According to r2SCAN+rVV10, HfMg<sub>2</sub>N<sub>2</sub> [R-3m] has a bulk modulus K of 128 GPa.
At the DFT (r2SCAN) level, BaRbSb [Pnma] shows a bulk modulus K of 18 GPa.
According to r2SCAN+rVV10, BaLiP [P6<sub>3</sub>/mmc] has a bulk modulus K of 43 GPa.
At the DFT (r2SCAN) level, hexagonal pentatitanium trisilicide shows a bulk modulus K of 148 GPa. Measurements on it find a bulk modulus of 140 GPa (single crystal, Hill average of elastic constants measured by resonance).
According to DFT (r2SCAN), NaCu3Hf2O6 [C2/m] has a bulk modulus K of 114 GPa.
According to DFT (r2SCAN), Mn<sub>3</sub>PbSrBa<sub>2</sub>O<sub>10</sub> [Cmc2<sub>1</sub>] has a bulk modulus K of 96 GPa.
At the r2SCAN+rVV10 level, CaHf3S6 [R-3] shows a bulk modulus K of 57 GPa.
At the DFT (r2SCAN) level, Ta6Fe7 [R-3m] shows a bulk modulus K of 194 GPa.